Simulation summary

| compound | space group | system | functional | remark | result | expt. |
|---|---|---|---|---|---|---|
| B2 CdSr | - | - | DFT-PBE | - | average volume per atom 33.6 A^3/atom | volume 32.07 Å³/atom (diffraction) |
| AlInSi | No. 216 | - | DFT-PBEsol | - | DOS within ~0.2 eV of E_F 0.236 states/eV per atom; average v_F 9.713 10⁵ m/s; C11 58.35 GPa; C12 58.70 GPa; C44 -5.70 GPa | - |
| INaS₄ | No. 141 | - | HSEsol | - | theoretical band gap 0.00 eV | - |
| C₂HfSi | No. 160 | [0001] axis strained by +2%, remaining dimensions unchanged | DFT-r2SCAN | doubtful | directionally averaged hole effective mass (harmonic mean) 1.129 m₀ | - |
| ordered In₀.₅Al₀.₅P | No. 115 | - | DFT-PBEsol | - | average volume per atom 22.8 A^3/atom | - |
| anatase O₂Ti | No. 141 | - | PBE0 | - | theoretical smallest valence-to-conduction band gap at the same k-point 4.728 eV | smallest direct gap 3.5 eV (anatase) |
| hexagonal MoP | - | -1% uniaxial deformation along [112̄0] | DFT-PBEsol | - | wavenumber of the lowest-lying optical phonon at the Brillouin zone centre (negative if imaginary) 412.5 cm^-1; e-ph coupling constant 0.267; electron mean free path at 300 K 11.35 nm | - |
| InAlN2 | Pmc21 | on the lattice of GaAlN2 | DFT-PBEsol | - | directionally averaged hole effective mass (harmonic mean) 0.768 m₀ | - |
| CsCl-type InRh | - | - | DFT (LDA) | - | bulk modulus B_0 191 GPa | - |
| BiCsK₂ | No. 225 | - | DFT-PBEsol | without LO-TO splitting | highest Γ-point phonon frequency 105 cm^-1 | - |
| ordered Hf₀.₅Ti₀.₅N | No. 160 | - | DFT-PBEsol | - | formation energy from the elements -1.52 eV per atom | - |
| AlB2-type B₂Nb | No. 191 | at 2 GPa | rev-vdW-DF2 | - | DOS within ~0.2 eV of E_F 0.342 states/eV per atom; average v_F 8.220 10⁵ m/s | - |